1. ZrScN2 in P4/mmm: GGA-PBE V/N 11.7 Å³/atom
2. α-GaLiO2: revPBE V/N 9.4 Å³/atom [experimental value: GaLiO2 (Pna21): volume 10.75 Å³/atom (diffraction)]
3. rock-salt SiC in Fm-3m: GGA-PBE V/N 8.3 Å³/atom [experimental value: SiC (R3m): volume 10.33 Å³/atom (diffraction)]
4. Cl4Li3Na in Pm-3m, #221: PBE+D3(BJ) V/N 17.6 Å³/atom